DFT (PBEsol) predicts that orthorhombic Ru3Ir in Pmm2, orthorhombic (biaxial ε∥ = +4.5%, (001) plane) has a density of states within about 0.2 eV of the Fermi level of 0.979 states/eV per atom.

DFT (PBEsol) predicts that orthorhombic TaNbC2 in Pmm2, orthorhombic has a density of states within about 0.2 eV of the Fermi level of 0.811 states/eV per atom and a mean Fermi velocity of 3.546 10⁵ m/s.

PBE+D3(BJ) gives VPtTe4 in P2/m (-1.6% uniaxial strain along [100]) a density of states within about 0.2 eV of the Fermi level of 0.605 states/eV per atom, a spin polarisation near the Fermi level of 47.27 %, a largest spin moment on one atom of 1.551 μB, an energy relative to the unstrained cell of 1.016 meV/atom and a uniaxial stress, positive in tension of -0.704 GPa.

DFT (PBEsol) predicts that orthorhombic InCuO in Cmme, orthorhombic (at p = 5 GPa) has a density of states within about 0.2 eV of the Fermi level of 0.139 states/eV per atom.

BLYP predicts that orthorhombic ZnIn in Pmma, orthorhombic (at the lattice parameters of MgZn) has a density of states within about 0.2 eV of the Fermi level of 0.359 states/eV per atom.

DFT (PBE) predicts that rhombohedral Ag3Cu2NiSn2 in R3m, rhombohedral has a density of states within about 0.2 eV of the Fermi level of 0.364 states/eV per atom.

DFT (r2SCAN) gives δ-AuSn in P63/mmc, hexagonal (under biaxial strain of +3% in the (10-10) plane, other dimensions fixed) a density of states within about 0.2 eV of the Fermi level of 0.328 states/eV per atom, a mean Fermi velocity of 11.59 10⁵ m/s and a mean in-plane stress, positive in tension of 4.699 GPa.

revPBE predicts that orthorhombic ScTaB4 in Pmmm, orthorhombic has a density of states within about 0.2 eV of the Fermi level of 0.115 states/eV per atom.

In the lab, Fe (Im-3m) shows a shear modulus of 81.2 GPa (polycrystal, 10 MHz pulse-echo), a Young's modulus of 211 GPa (ferrite (bcc), 293 K, dynamic technique) and a C11 of 230 GPa (bcc). DFT-LDA predicts that cubic iron in Im-3m, cubic (relaxed from Fmmm) has a density of states within about 0.2 eV of the Fermi level of 1.033 states/eV per atom, a mean Fermi velocity of 4.196 10⁵ m/s, a spin polarisation near the Fermi level of 33.56 %, a shear modulus (Hill average) of 116.3 GPa, a Young's modulus (Hill average) of 302.8 GPa and an elastic constant C11 of 359.3 GPa.

rev-vdW-DF2 gives trigonal WHfSTe3 in P3m1, trigonal (at the lattice parameters of WMoSTe3) a density of states within about 0.2 eV of the Fermi level of 0.477 states/eV per atom.

DFT (r2SCAN) predicts that WCo3 in Pm-3m has a density of states within about 0.2 eV of the Fermi level of 0.344 states/eV per atom, a mean Fermi velocity of 3.320 10⁵ m/s, a spin polarisation near the Fermi level of -32.40 % and a largest spin moment on one atom of 0.458 μB.

DFT-LDA gives tetragonal Hf2Au in I4/mmm, tetragonal a density of states within about 0.2 eV of the Fermi level of 0.364 states/eV per atom and a mean Fermi velocity of 5.077 10⁵ m/s.